Computed values

Compound; Space group; measured; Functional; Result
YbFe2O4; R-3m; -; vdW-DF2; "spin magnetic moment of Yb 0.56 μ_B; spin magnetic moment of Fe 3.37 μ_B; spin magnetic moment of O 0.17 μ_B"
KYbW2O8; C2/c; -; vdW-DF-cx; spin magnetic moment of Yb 0.83 μ_B
BaYb2CuO5; Pnma; -; PBE; "spin magnetic moment of Yb 0.70 μ_B; spin magnetic moment of Cu 0.29 μ_B"
LiYbW2O8; P2/c; -; PBE0; spin magnetic moment of Yb 0.99 μ_B
VYbO₄; I4₁/amd; -; optB88-vdW; spin magnetic moment of Yb 0.83 μ_B
YbPO₄; I4₁/amd; -; r²SCAN; spin magnetic moment of Yb 0.95 μ_B
AgYbGe; P6̄2m; ordered moment = 1.62 μB (for Yb, neutron diffraction); revPBE+D3; spin magnetic moment of Yb 0.00 μ_B
YbNaP₂S₆; P1̄; -; revPBE; spin magnetic moment of Yb 0.50 μ_B